Simulation summary

MgAl4 (space group R-3m) by PET-OMat-S (machine-learned potential) => lowest optical phonon at the zone centre (negative if imaginary) 92.81 cm⁻¹
Ag2AuSn (space group Fm-3m, no. 225) by PET-MAD-S 1.6 (machine-learned potential) (remark: without LO-TO splitting) => top optical phonon 123 cm⁻¹
Al2NP (space group R3m), +1% uniaxial strain along [11-20], other dimensions held by PBE+D3(BJ) (remark: without LO-TO splitting) => top optical phonon 644 cm⁻¹
GeN2OSi (space group Cm, no. 8) by HSE06 => calculated smallest direct gap 4.878 eV
YZn2 (space group Fd-3m) by rev-vdW-DF2 => calculated band gap 0.00 eV
Ge2PdPt3Si2 (space group Pm, no. 6), +0.8% [100] uniaxial strain by rev-vdW-DF2 => density of states within about 0.2 eV of the Fermi level 0.254 states/eV per atom
NbO8TaY2 (space group P2, no. 3) by r2SCAN => density 6.542 g/cm³, mean distance to the nearest neighbour 1.974 Å, lattice constant a 5.115 Å, lattice constant b 5.447 Å, lattice constant c 5.311 Å, β of the conventional cell 96.14 °
rock salt CsF by PBEsol => volume 26.3 Å³ per atom [measured: volume 27.11 Å³/atom (diffraction)]
CSn (space group P63mc, no. 186), -1.5% [1-100] uniaxial strain by HSE03 => calculated smallest direct gap 1.556 eV
Ba2O6SnTi (space group Fm-3m, no. 225), -2% [001] uniaxial strain by rigid-ion Morse (force field) => energy relative to the unstrained cell 2.921 meV/atom, uniaxial stress, positive in tension -3.575 GPa
CsLi2Sb (space group Fm-3m) by PBE+D4 => volume 27.5 Å³ per atom
Hf2N5Ti3 (space group R-3m, no. 166), biaxial ε∥ = -1%, (0001) plane by PBE => density of states within about 0.2 eV of the Fermi level 0.414 states/eV per atom, energy relative to the unstrained cell 3.288 meV/atom, mean in-plane stress, positive in tension -4.971 GPa
PtSiZr (space group F-43m, no. 216), using the TiPtSi cell parameters by PBE => shear modulus (Hill average) 76.64 GPa, Young's modulus (Hill average) 208.3 GPa, elastic constant C11 327.5 GPa, elastic constant C12 206.1 GPa, elastic constant C44 89.60 GPa
N2ScY (space group P-3m1, no. 164) by PET-OMat-S (machine-learned potential) => volume 13.1 Å³ per atom
rhombohedral GeSe (space group R3m, no. 160) by PBE => shear modulus (Hill average) 24.30 GPa, Young's modulus (Hill average) 59.33 GPa, elastic constant C11 96.01 GPa, elastic constant C12 24.01 GPa, elastic constant C13 21.44 GPa
GaAl4BN6 (space group Cm) by PET-OMat-S (machine-learned potential) (remark: without LO-TO splitting) => top optical phonon 899 cm⁻¹
Ga2InN4Sc (space group P3m1, no. 156) by GW (G0W0 from PBE) => calculated band gap 1.97 eV
MoS4W (space group P-3m1, no. 164), biaxial ε∥ = +1%, (0001) plane by PBE+D3(BJ) => energy relative to the unstrained cell 3.108 meV/atom, mean in-plane stress, positive in tension 2.819 GPa
CdSnO2 (space group P4/nmm), at 2 GPa by rev-vdW-DF2 => hole mass (harmonic mean over directions) 0.764 m_e
Y2HfGeO7 (space group Cm), -0.8% uniaxial strain along [010] by HSE06@PBE => calculated band gap 6.07 eV
chalcopyrite CuGaSe2 (space group I-42d, no. 122), +1% [110] uniaxial strain by revPBE => calculated smallest direct gap 0.245 eV [measured: unstrained CuGaSe2 (I-42d): band gap 1.68 eV (bulk)]
Cd3Se4Zn (space group Pm, no. 6), +1.6% [100] uniaxial strain by PBEsol => volume 26.8 Å³ per atom
AsGa2N (space group P3m1, no. 156) by PBE => volume 17.6 Å³ per atom
GeO4Si (space group P21, no. 4), biaxial ε∥ = +0.8%, (001) plane by MACE-MPA-0 (machine-learned potential) => energy relative to the unstrained cell 0.320 meV/atom, mean in-plane stress, positive in tension 0.396 GPa
rock salt CdS by LDA => volume 19.0 Å³ per atom [measured: CdS (F-43m): volume 24.81 Å³/atom (diffraction)]
YAgS2O8 (space group Amm2) by MACE-MPA-0 (machine-learned potential) => volume 13.2 Å³ per atom
Hf3O8Zr (space group I-42m, no. 121) by PBEsol => density 9.610 g/cm³, mean distance to the nearest neighbour 2.059 Å, lattice constant a 5.036 Å, lattice constant c 10.29 Å, mean distance from the Zr site to its 4 nearest neighbours 2.076 Å
Al2CoPtRu2 (space group P4mm, no. 99) by SevenNet-0 (machine-learned potential) => volume 13.5 Å³ per atom
Cd2AsCl (space group P3m1) by PET-OMAD-S+D3(BJ) (machine-learned potential) => lowest optical phonon at the zone centre (negative if imaginary) 25.55 cm⁻¹
As2GaIn2Sb (space group P-3m1, no. 164) by PBE => elastic constant C33 77.40 GPa, elastic constant C44 29.99 GPa, Poisson's ratio (Hill average) 0.351, longitudinal speed of sound in a polycrystal 3.529 km/s, transverse speed of sound in a polycrystal 1.689 km/s, elastic Debye temperature 196.0 K
ReS2Se2V, two-dimensional (2D) nanosheet, +1% in-plane uniaxial strain perpendicular to the shortest lattice vector by r2SCAN => calculated band gap 1.07 eV
ScZn3 (space group P63/mmc, no. 194) by PBEsol => density of states within about 0.2 eV of the Fermi level 0.475 states/eV per atom